Computed values

Calculations on TaAlSrBaO<sub>6</sub> [F-43m] with PET-OMAD-S (machine-learned potential) yield a volume of 12 Å³ per atom.
With r²SCAN+D3(BJ), we obtain for PdPtTe<sub>3</sub>Se [Cm] a volume of 23 Å³ per atom.
Calculations on Cd<sub>7</sub>MgSSe<sub>7</sub> [P3m1] ((0001) in-plane biaxial strain of -1%) with DFT-r2SCAN yield a volume of 28 Å³ per atom.
With DFT-PBEsol, we obtain for AgAuPdLa [R3m] a volume of 21 Å³ per atom.
Experiment gives GaAgSe2 (I-42d) a volume of 24.26 Å³/atom (diffraction). Calculations on GaAgSe<sub>2</sub> [P-4m2] with SevenNet-l3i5 (machine-learned potential) yield a volume of 26 Å³ per atom.
With mBEEF, we obtain for Ta2Ti2GeSi [P4mm] a volume of 16 Å³ per atom.
When AuGa (Pnma) is measured, the volume is 17.14 Å³/atom (diffraction). Calculations on AuGa [P21/m] with DFT-PBEsol yield a volume of 17 Å³ per atom.
With DFT-r2SCAN, we obtain for Pt<sub>4</sub>VMnHf<sub>2</sub> [Cmmm] a volume of 16 Å³ per atom.
With DFT-HSE06, we obtain for Ag<sub>5</sub>La [F-43m] a volume of 21 Å³ per atom.
Calculations on Sr4BaTe5 [I4/mmm] with r²SCAN+rVV10 yield a volume of 38 Å³ per atom.
With LAK, we obtain for ScInN2 [P3m1] (at 8 GPa) a volume of 15 Å³ per atom.
Calculations on Pb<sub>4</sub>Se<sub>3</sub>Te [C2/m] with vdW-DF3-opt2 yield a volume of 30 Å³ per atom.
Calculations on K2BeGeTe4 [I-4] (+2% biaxial strain in the (001) plane) with rSCAN yield a volume of 34 Å³ per atom.
In experiments on SnBa2O4 (I4/mmm), the volume is 16.17 Å³/atom (diffraction). Calculations on K2NiF4-type SnBa<sub>2</sub>O<sub>4</sub> with PET-OMat-S (machine-learned potential) yield a volume of 17 Å³ per atom.
Calculations on Al<sub>6</sub>VMo [P4/mmm] with DFT-HSE06 yield a volume of 15 Å³ per atom.
With GFN1-xTB (tight binding), we obtain for Si<sub>4</sub>Ge<sub>3</sub>Sn [Cm] ((001) in-plane biaxial strain of -3%) a volume of 24 Å³ per atom.
Measurements on unstrained Fe3Ge (P63/mmc) find a volume of 12.21 Å³/atom (diffraction). Calculations on Fe3Ge [Pm-3m] (+0.8% biaxial strain in the (001) plane) with BLYP yield a volume of 13 Å³ per atom.
Measurements on TiCaSiO5 (C2/c) find a volume of 11.49 Å³/atom (diffraction). Calculations on titanite (TiCaSiO<sub>5</sub>) [C2/c] with rigid-ion Morse (force field) yield a volume of 12 Å³ per atom.
Calculations on NbZrHf<sub>2</sub>N<sub>4</sub> [Pmmm] with r²SCAN+D3(BJ) yield a volume of 11 Å³ per atom.
Calculations on Pd<sub>2</sub>NbCd [P4/mmm] with DFT-r2SCAN yield a volume of 16 Å³ per atom.
With DFT (LDA), we obtain for Cu<sub>2</sub>InSiS<sub>4</sub> [I-42m] a volume of 19 Å³ per atom.
Calculations on ZnCdSe<sub>2</sub> [Pmc2<sub>1</sub>] with HSE12s yield a volume of 26 Å³ per atom.
Calculations on Sn<sub>2</sub>YIn [P4/mmm] with vdW-DF yield a volume of 28 Å³ per atom.
With DFT-PBEsol, we obtain for ZnCoHf<sub>4</sub> [P4/mmm] a volume of 18 Å³ per atom.
As measured, unstrained ZnS (4-layer polytype, P63mc) has a volume of 19.81 Å³/atom (diffraction). With PET-MAD-S 1.6+D3(BJ) (machine-learned potential), we obtain for 4H-ZnS (+1% strain applied along the [0001] axis) a volume of 19 Å³ per atom.
As measured, HgS (F-43m) has a volume of 25.05 Å³/atom (diffraction). With PET-MAD-S 1.6+D3(BJ) (machine-learned potential), we obtain for beta-HgS [F-43m] a volume of 26 Å³ per atom.
Calculations on MoNaCs<sub>2</sub>F<sub>6</sub> [Fm-3m] with CHGNet 0.3.0 (machine-learned potential) yield a volume of 19 Å³ per atom.
With PET-MAD-S 1.6 (machine-learned potential), we obtain for Pb<sub>2</sub>SiGe<sub>3</sub> [P3m1] a volume of 28 Å³ per atom.
Calculations on HfTe [Pnma] with optB88-vdW yield a volume of 25 Å³ per atom.
With DFT (LDA), we obtain for Zn<sub>2</sub>CaSi<sub>2</sub> [P6<sub>3</sub>/mmc] a volume of 19 Å³ per atom.
Calculations on Al<sub>2</sub>ZnAu<sub>3</sub> [P4/mmm] with DFT-PBEsol yield a volume of 16 Å³ per atom.
Calculations on ZnMg<sub>3</sub>O<sub>4</sub> [Cmmm] ((001) in-plane biaxial strain of -1%) with SCAN+rVV10 yield a volume of 9 Å³ per atom.